Within PET-MAD-S 1.6 (machine-learned potential), NaCuCdS2 (P3m1, No. 156) is found to have a V/N of 19.9 Å³/atom. HfFeBC (P4/nmm, No. 129) was studied in GGA-PBEsol (remark: not the ground state), where its V/N equals 10.3 Å³/atom. Mg4N2Se (Cmcm, No. 63) was studied in GGA-PBEsol, where its harmonic average of the effective mass of holes over crystal directions equals 0.519 m0. α-AgGaO2 (R-3m) (-0.8% uniaxial strain along [0001]) was studied in HSE, where its V/N equals 12.0 Å³/atom. In the lab, unstrained AgGaO2 (Pna21) shows a volume of 13.59 Å³/atom (293 K, diffraction). Fe6AlSi (P-6m2) was studied in PBEsol+DMFT, where its maximum PM-phase persistent d-shell moment equals 1.217 Bohr magnetons, its instantaneous d-shell moment (maximum over sites) equals 2.061 Bohr magnetons and its m*/m_band equals 2.945. Ti3GaC (Pm-3m) was studied in r²SCAN, where its density of states N(E) averaged over approximately E_F ± 0.2 eV equals 0.574 states/eV per atom, its Hill-averaged shear modulus G_H equals 105.1 GPa, its modulus of elasticity (Hill average) equals 259.9 GPa, its C11 equals 348.1 GPa, its C12 equals 72.33 GPa and its C44 equals 87.54 GPa. Within GGA-PBEsol, neptunium disilicide (C2/c, No. 15) (+3% biaxial strain in the (001) plane) is found to have a calculated electronic band gap of 0.00 eV. Ba6MgLi (I4/mmm, No. 139) was studied in GGA-PBEsol, where its V/N equals 49.5 Å³/atom. Within WC, molybdenum phosphide (I41md, No. 109) is found to have a calculated electronic band gap of 0.00 eV. Experimentally, MoP (P-6m2) has a band gap of 0 eV (a metal, no gap). Within r2SCAN+SOC, Zn3PbHg2S6 (P1, No. 1) is found to have a calculated electronic band gap of 1.12 eV. Ti4C5 (I4/m) was studied in r²SCAN, where its formation energy from the elements equals -0.18 eV/atom. RuSn2 (I4/mcm, No. 140) was studied in vdW-DF-cx, where its calculated electronic band gap equals 0.00 eV.